compound  space group  theory  average volume per atom [Å³ per atom]  experiment
CoNiSn4  R-3m  DFT (r2SCAN)  20  -
scheelite-type ReNaO4  -  AM05  15  -
ordered In0.3Ga0.5Al0.2As0.2Sb0.8  Pm  DFT (r2SCAN)  30  -
PbCdBr2I2  P-1  r²SCAN+rVV10  36  -
Ni2Pd2TiZr2As4  Pm  DFT (r2SCAN)  17  -
ZrSiSe4  I4_1/a  hybrid DFT (HSE06)  22  -
Cs2AgCl7  I4/mmm  DFT (PBEsol)  30  -
Ti3HfSr4O11  Pm  DFT (PBEsol)  13  -
Zn2NiSc3  P2/m  r²SCAN+rVV10  17  -
BP  Fmm2  GFN1-xTB (tight binding)  16  BP (F-43m): volume = 11.68 Å³/atom (diffraction)
GaIn2TeSe2  Cm  MACE-MPA-0+D3(BJ) (machine-learned potential)  30  -
VCuRb2S4  Fddd  r²SCAN+D3(BJ)-ATM  26  volume = 26.55 Å³/atom (293 K, diffraction)
L12 Co3Ta  Pm-3m  DFT (PBEsol)  12  volume = 12.36 Å³/atom (diffraction)
NaCN4H3O  Pmma  HSE06+D3  10  volume = 10.64 Å³/atom (diffraction)
MgGa5O8  F-43m  SevenNet-0 (machine-learned potential)  11  -
TiCo4Rh3  Pmm2  DFT (PBEsol)  12  -